Calculated properties

## Ta2W2O11 (R-3m, #166)
r2SCAN+D3(BJ) results
lattice parameter a: 5.645 angstrom
lattice parameter c: 25.18 angstrom

## CaY2Pd (P4/mmm, #123), (110) surface, 7.5 Å film
r2SCAN results
average nearest-neighbor distance: 3.093 angstrom
z_max − z_min of the slab's atomic positions: 5.491 angstrom
closest atom–atom distance: 2.822 angstrom

## W2B2C (Imm2, #44)
r2SCAN results
formation energy per atom: 0.32 eV per atom

## Ca3Ag2Ge4 (C2/m, #12), (010) surface, 6.5 Å film
PBEsol results
electron work function: 3.80 eV

## Cu2ZnSiSe4 (Pmn21), Sb substituting for Si, 1 in 4
HSE06 results
calculated width of the largest electronic gap close to E_F: 0.610 eV
calculated electronic gap between occupied and empty levels: 0.380 eV
net spin magnetisation per cell: 1 μ_B
highest spin moment of any atom: 0.137 μ_B
measured: undoped Cu2ZnSiSe4 (wurtz-stannite, Pmn21): band gap 2.15 eV (indirect, E perpendicular to c, extrapolated to 0 K)

## D03 Fe3Ge
TM results
net magnetization: 1.36 μ_B/atom
measured: saturation moment per atom 1.323 μB (saturation magnetisation)

## SrInN, slab model of the (100) surface, about 10 Å thick (on the ordered crystal's own axes)
PBEsol results
mean density of states in a window of roughly ±0.2 eV centred on E_F: 0.259 states/eV per atom

## Hf2ZrPd4Si4 (Immm, #71)
MS1 results
remark: doubtful: it includes the strain energy of another functional's geometry
formation energy per atom: -0.88 eV per atom

## Ba4MgCuGe4O14 (P-4, #81)
r2SCAN results
net magnetization: 0.04 μ_B/atom

## La2Pd4P3 (I-4m2, #119), (100) surface, 6.2 Å film
HSE06 results
remark: doubtful: it includes the strain energy of another functional's geometry
surface formation energy: 1.36 J/m^2

## SbS2 (C2/m, #12), isolated sheet, 1 layer
r2SCAN+D3(BJ) results
ionization potential: 5.56 eV

## BP (Fmm2, #42)
M06-SX results
calculated band gap: 0.63 eV
measured: BP (zinc blende, F-43m): band gap 2.02 eV (single crystal, 298 K, indirect, photo-emf at Au contact)